DFT results

With r2SCAN+D4, we obtain for W a lattice parameter along the a axis of 3.163 Å. In the lab, W (Im-3m) shows a = 3.165 Å (powder, X-ray diffraction standard value).
With r2SCAN+D3, we obtain for T′-phase Nd2CuO4 (remark: with HSE06's ε∞) a frequency of the highest optical mode at Γ with LO–TO splitting of 629 cm⁻¹.
Calculations on hcp Zn (space group P63/mmc) with HSEsol yield a stiffness matrix element C33 of 70.1 GPa, a stiffness matrix element C44 of 42.2 GPa and a stiffness matrix element C66 of 83.6 GPa. In experiments on Zn (P63/mmc), the C33 is 62.1 GPa (single crystal), the C44 is 38.79 GPa (hcp, single crystal, 295 K, adiabatic) and the C66 is 67 GPa (single crystal, 298 K).
Calculations on triclinic ZnMoO4 with PBEsol yield a lattice parameter along the a axis of 6.971 Å, a b-axis lattice constant of 8.310 Å, a c of 9.722 Å, an α of 96.49 degrees, a β of 107.18 degrees and an interaxial angle gamma of 101.89 degrees.
Calculations on tetragonal spinel Mn3O4 with PBE+D3 (remark: D3 may have made this false) yield a frequency of the highest optical mode at Γ with LO–TO splitting of 618 cm⁻¹.
With r2SCAN+D4, we obtain for Heusler Ru2HfSn (space group Fm-3m) a mean atomic volume of 16.3 A^3/atom.
With RPBE, we obtain for bcc Fe (space group Im-3m, cubic) a stiffness matrix element C33 of 248 GPa, a stiffness matrix element C44 of 84.0 GPa and a stiffness matrix element C66 of 84.0 GPa. As measured, it has a C44 of 116 GPa (α (ferrite), single crystal).
Calculations on kagome-staircase Ni3V2O8 with RPBE yield a calculated smallest valence-to-conduction band separation at the same k-point of 1.10 eV. In experiments on it, the band gap is 2.35 eV (Kagome staircase, commensurate antiferromagnetic state, single crystal, 1.6 K, optical absorption).
With PBE0, we obtain for kesterite-type Cu2ZnSnS4 a calculated smallest valence-to-conduction band separation at the same k-point of 2.10 eV.
With optB86b-vdW, we obtain for scheelite-type HfGeO4 a modulus of elasticity in shear (isotropic) of 97.7 GPa, an aggregate Young's modulus of 257 GPa, an orientation-averaged Poisson's ratio of 0.313, a stiffness matrix element C11 of 421 GPa, a stiffness matrix element C12 of 174 GPa and a stiffness matrix element C13 of 139 GPa.
Calculations on argyrodite-type Ag7AsS6 with HSEsol yield a heat of formation of -0.16 eV atom⁻¹. As measured, Ag7AsS6 (P213) has a formation enthalpy of -201 kJ/mol (by electromotive force measurements).
With r2SCAN, we obtain for franklinite (ZnFe2O4) (remark: the highest polar mode's) a zone-center transverse-optic mode frequency ωTO of 508 cm⁻¹.
With MS2, we obtain for CsYHgSe3 (space group Cmcm, orthorhombic) a mean atomic volume of 31.6 A^3/atom. Experimentally, CsYHgSe3 (Cmcm) has a volume of 30.65 Å³/atom (153 K, diffraction).
With r2SCAN, we obtain for β-K2SO4-type Tl2SeO4 a modulus of elasticity in shear (isotropic) of 7.50 GPa, an aggregate Young's modulus of 20.4 GPa, an orientation-averaged Poisson's ratio of 0.363, a stiffness matrix element C11 of 38.5 GPa, a stiffness matrix element C12 of 17.8 GPa and a stiffness matrix element C13 of 16.6 GPa.
With revPBE+D3, we obtain for rock-salt RbBr (space group Fm-3m) (remark: of the electrons alone, at long wavelengths) a refractive index (RI) of 1.56 and an optical birefringence of 0.000. Measurements on it find a refractive index of 1.553 (powder, at 589 nm, grain immersion in white light).
With vdW-DF3-opt2, we obtain for half-Heusler HfCoSb a mean atomic volume of 18.2 A^3/atom.